DFT results

| Compound | Symmetry | System | Theory | Remark | Result | experiment |
|---|---|---|---|---|---|---|
| ilmenite-type zinc metasilicate | R-3, rhombohedral | - | HSE06 | - | calculated smallest direct gap 6.186 eV | - |
| brookite titanium dioxide | - | +4.5% shear strain between [100] and [001] | PBEsol | - | lowest optical phonon at the zone centre (negative if imaginary) 111.9 cm⁻¹ | - |
| HfO2 | P42/nmc | +1.8% shear strain between [001] and [110] | PET-MAD-S 1.6 (machine-learned potential) | without LO-TO splitting | highest zone-center phonon 686 cm-1 | unstrained HfO2 (P21/c): highest zone-centre phonon 773 cm⁻¹ (Raman scattering) |
| Hf2RhCu3 | P4mm, tetragonal | at 4 GPa | AM05 | - | density of states within about 0.2 eV of the Fermi level 0.495 states/eV per atom | - |
| AgCuZnSiSe4 | I-4, tetragonal | - | LDA | - | volume 21.7 Å³/atom | - |
| Hf2ZrTa3Mn6 | Cmmm, orthorhombic | - | r²SCAN | - | density 12.27 g/cm³; mean distance to the nearest neighbour 2.659 Å; lattice constant a 4.376 Å; lattice constant b 13.12 Å; lattice constant c 6.226 Å; mean distance from Hf to its 8 nearest neighbours 2.730 Å | - |
| LaSc2Zn | P4mm, tetragonal | - | PET-OMat-S (machine-learned potential) | without LO-TO splitting | highest zone-center phonon 192 cm-1 | - |
| ScAlPAs | R3m, rhombohedral | - | r²SCAN | - | volume 24.4 Å³/atom | - |
| Hf2Ti2O | P4/mmm | -1% uniaxial strain along [110] | MGGAC | - | density of states within about 0.2 eV of the Fermi level 0.658 states/eV per atom | - |
| GaGePb | R-3m, rhombohedral | - | PBEsol | - | calculated band gap 0.00 eV | - |
| Ba2Lu2O5 | P4/mmm | at 4 GPa | vdW-DF-cx | - | volume 16.4 Å³/atom | - |
| NiCo2In3 | P4/mmm, tetragonal | - | PBEsol | - | volume 14.7 Å³/atom | - |
| Y2TeS | R-3m | - | SevenNet-l3i5 (machine-learned potential) | - | elastic constant C44 42.13 GPa; Poisson's ratio (Hill average) 0.313; longitudinal speed of sound in a polycrystal 4.466 km/s; transverse speed of sound in a polycrystal 2.331 km/s; elastic Debye temperature 264.1 K | - |
| Mg5CdZn4Sn2 | I4/mmm, tetragonal | +1.6% biaxial strain in the (001) plane | PBEsol | without LO-TO splitting | highest zone-center phonon 233 cm-1 | - |
| AgBTe2 | I-42d | - | PBEsol | - | volume 23.5 Å³/atom | - |
| V6RuPd | Pm-3, cubic | - | r²SCAN | - | density of states within about 0.2 eV of the Fermi level 0.771 states/eV per atom | - |
| CoMo3 | Immm, orthorhombic | -0.5% uniaxial strain along [001] | r2SCAN+rVV10 | - | volume 14.5 Å³/atom | - |
| CsZn4P3 | P4/mmm, tetragonal | +1.2% uniaxial strain along [001] | r²SCAN | - | mean transverse strain -0.191 % | - |
| CrMo3Ru2 | R-3m, rhombohedral | -2.4% biaxial strain in the (11-20) plane | r2SCAN+SOC | - | density of states within about 0.2 eV of the Fermi level 0.631 states/eV per atom; energy relative to the unstrained cell 25.31 meV/atom; mean in-plane stress, positive in tension -11.71 GPa | - |
| Au4Ni3 | I4/mmm | - | PBEsol | - | transverse speed of sound in a polycrystal 1.531 km/s; elastic Debye temperature 213.5 K | - |
| Hf2S4BrCl3 | P1, triclinic | - | r2SCAN+D3(BJ) | - | formation energy -1.62 eV/atom | - |
| TiV2MoS6 | R3, rhombohedral | - | HSE06 | - | density of states within about 0.2 eV of the Fermi level 0.368 states/eV per atom | - |
| tin(II) bromide (SnBr2) | C2/m, monoclinic | - | HSE06 | - | calculated smallest direct gap 2.760 eV | SnBr2 (Pnma): band gap 3.4 eV |
| ScAsO3 | R3m, rhombohedral | - | r²SCAN | - | density 3.836 g/cm³; mean distance to the nearest neighbour 1.850 Å; lattice constant a 5.748 Å; lattice constant c 7.619 Å; mean distance from the Sc site to its 6 nearest neighbours 2.141 Å | - |
| Hg2Zn3SSe4 | R3m | +1.2% biaxial strain in the (11-20) plane | GW (G0W0@r2SCAN) | - | calculated band gap 0.60 eV | - |
| LiAgO2 | Pmna, orthorhombic | on the lattice of PdAgO2 | HSE12s+SOC | - | calculated band gap 1.99 eV | - |
| SrAuH3 | R3m | - | RPA@r2SCAN | - | formation energy -0.29 eV/atom | - |
| lithium aluminum selenide (LiAlSe2) | P-3m1, trigonal | on the lattice of LiAlS2 | r2SCAN+SOC | - | calculated band gap 2.18 eV | unstrained LiAlSe2 (Pna21): band gap 3.6 eV (powder, optical band gap) |
| Mo2RhIr | Pmmm, orthorhombic | - | LDA | - | density of states within about 0.2 eV of the Fermi level 0.500 states/eV per atom; mean Fermi velocity 6.081 10⁵ m/s | - |
| ScLu3Zr2 | P-62m, hexagonal | - | SevenNet-l3i5 (machine-learned potential) | - | volume 26.0 Å³/atom | - |
| ScZrRu2 | Fm-3m, cubic | - | WC | - | density of states within about 0.2 eV of the Fermi level 0.409 states/eV per atom; mean Fermi velocity 6.837 10⁵ m/s | - |
| GeClBr | C2/m, monoclinic | at 4 GPa | LDA | - | calculated band gap 1.79 eV | - |